Computed values

1. CsCl-type AuMg: DFT (PBEsol) calculated band gap 0.00 eV
2. KAuICl (space group R3m, no. 160): G0W0+BSE binding energy of the lowest direct exciton 2.073 eV, refractive index at 589 nm with excitons 1.688
3. Na₂AgBr₃ (space group Immm, no. 71), lattice fixed to that of Na₂AgCl₃: DFT (PBEsol) lowest optical phonon at the zone centre (negative if imaginary) 32.92 cm⁻¹, mean electronic relative permittivity 4.140, long-wavelength refractive index (mean over directions) 2.035
4. In₂Se₅ (space group I4/m, no. 87): r2SCAN meta-GGA volume 28.1 Å³ per atom
5. Na₂Li₂Cd₂Se₃S (space group C2, no. 5): DFT (PBEsol) hole mass (harmonic mean over directions) 0.336 m_e
6. MgSc₂CAs (space group P4/mmm, no. 123), lattice fixed to that of MgSc₂CSb: r2SCAN meta-GGA mean distance to the nearest neighbour 2.409 Å, mean distance from the As site to its 12 nearest neighbours 3.171 Å
7. orthorhombic SiS₂, uniaxial [100] strain of +3%, laterally clamped: PBEsol+D3(BJ) (remark: doubtful: it relaxed to a cell whose proportions differ from the given one's by over 8%) calculated smallest direct gap 2.751 eV
8. Mn₂Fe₃ (space group Fmmm, no. 69), under 12 GPa pressure: AM05 density of states within about 0.2 eV of the Fermi level 1.329 states/eV per atom, spin polarisation near the Fermi level 41.08 %, largest spin moment on one atom 2.114 μB
9. InHCl (space group I4/mmm, no. 139), under 4 GPa pressure: GLLB-SC calculated smallest direct gap 3.996 eV
10. ZnWO₄ (space group I4₁/a, no. 88): vdW-DF-cx formation energy -2.12 eV per atom; vs experiment: ZnWO4 (P2/c): formation enthalpy -1231 kJ/mol (298 K, Kubaschewski's thermochemical tables)
11. Pd₃Cu₅ (space group Cmmm, no. 65), uniaxial [001] strain of +2.4%, laterally clamped: MEAM (force field) lowest optical phonon at the zone centre (negative if imaginary) 80.41 cm⁻¹
12. SrMg₅ (space group P6/mmm, no. 191): vdW-DF2 bulk modulus 28 GPa
13. NaIn₃P₂Se₂ (space group P4̄m2, no. 115): MACE-MPA-0 (machine-learned potential) bulk modulus 38 GPa
14. Sb₄AlNAs₄ (space group I4̄, no. 82), lattice fixed to that of Sb₄GaNAs₄: r2SCAN+rVV10 density of states within about 0.2 eV of the Fermi level 0.078 states/eV per atom
15. Ta₄Ti₂C₃ (space group P3m1, no. 156): r2SCAN+SOC density of states within about 0.2 eV of the Fermi level 0.677 states/eV per atom
16. HfZrN₂ (space group Pmma, no. 51): DFT (PBEsol) density of states within about 0.2 eV of the Fermi level 0.265 states/eV per atom, shear modulus (Hill average) 164.4 GPa, Young's modulus (Hill average) 410.5 GPa, Poisson's ratio (Hill average) 0.248, longitudinal speed of sound in a polycrystal 6.789 km/s, transverse speed of sound in a polycrystal 3.928 km/s
17. Hf₄SSe₇ (space group P3m1, no. 156): optB88-vdW (remark: doubtful: it includes the strain energy of another functional's geometry) formation energy -1.48 eV per atom
18. Ni₂AuCu (space group P4/mmm, no. 123): EAM (force field) bulk modulus 125 GPa
19. Cd₃Zn₄O₇ (space group R3m, no. 160): HSE06 hybrid DFT electron effective mass 0.21 electron masses
20. LaNi₂Sn (space group R3̄m, no. 166): WC+SOC density of states within about 0.2 eV of the Fermi level 0.850 states/eV per atom, mean Fermi velocity 3.578 10⁵ m/s
21. EuAg4Sb2 (space group R-3m): DFT (PBEsol) lowest optical phonon at the zone centre (negative if imaginary) 55.12 cm⁻¹
22. K₄H₂ClBr (space group P2/m, no. 10), biaxially strained by +1.5% in the (001) plane: r2SCAN+D4 volume 28.6 Å³ per atom
23. V2InN (space group P63/mmc): rev-vdW-DF2 volume 13.1 Å³ per atom
24. As₂S₂Se (space group R3̄m, no. 166): rVV10 formation energy -0.14 eV per atom